First-principles data

hybrid DFT (HSE06) predicts that the (101) surface plane of Z phase (NbCrN) (11.1 Å thick layer) has a density of states within about 0.2 eV of the Fermi energy of 0.323 states/eV per atom.

DFT (r2SCAN) predicts that a (100)-oriented ordered Ga$_{0.8}$Al$_{0.2}$Sb surface in I$\bar{4}$m2, #119 (4.3 Å thick layer) has an electron affinity χ of 3.91 eV.

r²SCAN+D3(BJ) predicts that the (110) surface of Sc5Ag4Zn in P4/mmm (4.8 Å film) (remark: doubtful: it includes the strain energy of another functional's geometry) has a surface energy γ of 1.53 J/m2.

r²SCAN0 gives β-HgS in F$\bar{4}$3m, #216 (remark: doubtful: differences from other cells or methods may come from unequal k-meshes, smearings or other settings) a computed max. energy gap near E$_{F}$ of 1.331 eV and a computed HOMO-LUMO energy gap ΔE$_{HL}$ of 1.331 eV. As measured, HgS (F-43m) has an optical gap of 0.54 eV (film, absorption edge from transmission and reflection).

DFT (LDA) gives a (100)-oriented MgZn$_{2}$S$_{2}$Te surface in Imm2, #44 (8.0 Å thick layer) (remark: doubtful: it includes the strain energy of another functional's geometry) a surface energy γ of 0.49 J/m2.

hybrid DFT (HSE06) predicts that AcLaTl$_{2}$Te$_{3}$Se in Pm, #6 has an average distance from Se to its 6 nearest neighbors of 3.380 Å and an average distance from Te to its 6 nearest neighbors of 3.384 Å.

r²SCAN+SOC gives a Nb dopant on a Ti site (Nb$_{\mathrm{Ti}}$) (next to 6 Ge, 4 Si, 2 Ti and 2 W) in Ti$_{3}$WGe$_{4}$Si$_{4}$ in P2, #3 (1-in-6 replacement) (remark: doubtful: it includes the strain energy of another functional's geometry) a substitution energy of 0.38 eV.

PET-MAD-S 1.6 (machine-learned potential) gives InAl$_{5}$SbAs$_{5}$ in Pm, #6 a longitudinal sound velocity v$_{l}$ (polycrystalline) of 5.080 km s⁻¹, an aggregate shear-wave velocity V$_{S}$ of 2.874 km s⁻¹ and a Debye characteristic temperature from elastic data of 326.2 K.